DFT results

Be3Al2Si6O18 beryl (on the r2SCAN structure) was studied in r²SCAN with independent particles and HSE06's gap, where its ε_∞ equals 2.36.
ZnHo2BaO5 (Pnma) (on the r2SCAN+D4 structure) was studied in r2SCAN, where its ε_∞ equals 4.21.
Within revPBE+D3, cubic lithium iodide is found to have an ε_∞ of 4.37. In the lab, it shows an electronic permittivity of 3.8.
KIO4 (I41/a) was studied in revPBE, where its ε_∞ equals 2.41.
Within r2SCAN, anglesite (lead sulphate) (Pnma) is found to have an ε_∞ of 3.51.
Within r²SCANh, Y3Al5O12 garnet is found to have an ε_∞ of 3.30. In the lab, it shows an electronic permittivity of 3.5 (garnet).
Within r²SCAN with spin-orbit coupling, HgIn2Te4 (I-42m) (on the r2SCAN+rVV10 structure) (remark: by independent particles and with the shift to HSE06's gap) is found to have an ε_∞ of 9.79. In the lab, HgIn2Te4 (I-42m) shows an electronic permittivity of 8.57 (defect stannite, single crystal, in the basal plane, 300 K, infrared reflectivity).
Within r²SCAN+D3, scheelite-type barium tungstate is found to have an ε_∞ of 3.30.
monoclinic trisodium hexafluoroaluminate was studied in revPBE, where its ε_∞ equals 1.84.
Within RPBE, diamond cubic silicon (Fd-3m) is found to have an ε_∞ of 12.8. As measured, Si (Fd-3m) has an electronic permittivity of 11.7 (diamond, 300 K).
weissbergite (TlSbS2) (P-1) was studied in r²SCAN+D3, where its ε_∞ equals 9.03. As measured, it has an electronic permittivity of 10.732 (300 K, refractive index dispersion).
Within r²SCAN+rVV10 with independent particles and G0W0's gap, chalcopyrite cadmium germanium arsenide (on the r2SCAN+rVV10 structure) is found to have an ε_∞ of 13.7. Experiment gives it an electronic permittivity of 12.405 (chalcopyrite, in the basal plane).
1T-zirconium(IV) sulfide (P-3m1) was studied in HSEsol, where its ε_∞ equals 7.33. As measured, ZrS2 (P-3m1) has an electronic permittivity of 9.23 (CdI2 type, in the basal plane, 298 K, infrared reflectance).
Within LDA, cubic sodium chlorate is found to have an ε_∞ of 2.56. Experiment gives NaClO3 (P213) an electronic permittivity of 2.26 (square of refractive index, labelled sodium D line).
Within HSE06, T′-neodymium cuprate (I4/mmm) (on the r2SCAN structure) (remark: on the structure from r²SCAN) is found to have an ε_∞ of 4.72.
Within HSE06+D3, NaCl-type lithium bromide is found to have an ε_∞ of 3.38. Experiment gives it an electronic permittivity of 3.17.
Li2SO4·H2O (P21) (on the r2SCAN+rVV10 structure) was studied in r2SCAN, where its ε_∞ equals 2.23.
Within PBEsol, rock-salt barium sulphide (Fm-3m) (on the r2SCAN+rVV10 structure) (remark: on the structure from r²SCAN+rVV10) is found to have an ε_∞ of 4.91. Experimentally, it has an electronic permittivity of 4.64 (rock-salt).
cubic strontium fluoride (Fm-3m) (on the r2SCAN structure) was studied in PBEsol (remark: on the structure from r²SCAN), where its ε_∞ equals 2.27. When it is measured, the electronic permittivity is 2.07 (on a single crystal).
zinc telluride (F-43m) was studied in r2SCAN, where its ε_∞ equals 7.85. In experiments on it, the electronic permittivity is 7.28 (300 K).
Within LDA, orthorhombic calcium metatantalate is found to have an ε_∞ of 5.05.
Within B3LYP, cubic BAs (F-43m) is found to have an ε_∞ of 8.85.
wurtzite indium(III) nitride (on the r2SCAN structure) was studied in HSE06 (remark: on the structure from r²SCAN), where its ε_∞ equals 7.31. When it is measured, the electronic permittivity is 8.4 (direction not distinguished).
Within PBE+D3, BaNd2ZnO5 (I4/mcm) is found to have an ε_∞ of 4.81.